Calculated properties

formula	symmetry	case	theory	remark	result	expt.
Ge2SiN4	Imma	Al substituting for Ge (6-fold site), 1 in 8	GGA-PBEsol	-	lattice constant a 5.709 Å; cell parameter along the b axis 5.660 Å; c 8.080 Å; average distance from the dopant site to its 6 nearest neighbors 1.973 Å; volume change per atom -0.428 %	-
orthorhombic AgTlSe(010) surface	Pnma, no. 62	9.2 Å thick layer	r²SCAN	-	conduction band minimum below the vacuum level 3.43 eV	-
1T-PdTe₂(112̄0) surface	-	4.0 Å thick layer	GGA-PBEsol	-	work function Φ 4.18 eV	-
cubic Li₂RhGa(110) surface	F4̄3m, no. 216	6.3 Å thick layer	GGA-PBEsol	-	avg. NN distance r_NN 2.486 Å; vertical distance between the film's topmost and bottommost nuclei 5.261 Å; smallest interatomic separation 2.404 Å	-
rhombohedral MgCaO₂	R3̄m, no. 166	-	rigid-ion Morse (force field)	-	mean atomic volume 11.5 Å3/atom	-
rhombohedral SnSb₂Te₄	R3̄m, no. 166	two-dimensional (2D) nanosheet, 2-layer	HSE03	-	computed E_gap 0.55 eV	-
anatase HfO₂(001) surface	I4₁/amd, no. 141	5.2 Å thick layer	MACE-MPA-0 (machine-learned potential)	-	surface energy 1.19 J m-2	-
orthorhombic CsO	Immm, no. 71	S atom occupying an O lattice site (S_O), 1 out of 16	RPBE+D3	doubtful: it includes the strain energy of another functional's geometry	substitution energy E_sub -0.28 eV	-
CuAu-ordered In₀.₅Ga₀.₅Sb	-	-	LDA	-	mean atomic volume 30.7 Å3/atom	-
GeSiO4	Cmmm	(010) surface, 9.2 Å film	r²SCAN	-	computed lowest direct band-gap energy E_dir 2.728 eV	-
Sb₂Se₂Te	-	two-dimensional (2D) nanosheet, with +1.5% equibiaxial strain applied in the sheet plane	HSE03	-	computed widest band gap in the vicinity of the Fermi level 0.845 eV; computed gap between the highest occupied and lowest unoccupied levels 0.845 eV	-
rhombohedral ScAlO₃	R3c, no. 161	-	SevenNet-0 (machine-learned potential)	-	mean atomic volume 10.1 Å3/atom	ScAlO3 (Pnma): volume = 9.30 Å³/atom (diffraction)
BaMoS4	I41/a	(001) surface, 8.1 Å film	HSE06@PBE	-	computed lowest direct band-gap energy E_dir 2.397 eV	-
In3P2As	Imm2	-	GGA-PBE	-	modulus of rigidity (Hill average) 29.62 GPa; E_VRH 75.70 GPa; Poisson's ratio ν_H in the Hill approximation 0.278; Vickers hardness (empirical model) 4.473 GPa; v_L (polycrystal) 4.440 km s⁻¹; isotropic aggregate V_S 2.463 km s⁻¹	-
Ta₃Ge₂Si₄	-	(001) slab, t_film ≈ 13 Å, surface ∥ parent {0001}_hex	LDA	-	electronic density of states near the Fermi level (within about 0.2 eV) 0.590 states/eV per atom	-
cubic ordered KBr₀.₇₅Cl₀.₂₅	Im3̄m, no. 229	S atom occupying a Br lattice site (S_Br), 1 out of 12	r²SCAN	-	net magnetic moment of the simulation cell (spin only) 1 Bohr magnetons; highest spin magnetic moment among all atomic sites 0.742 Bohr magnetons	-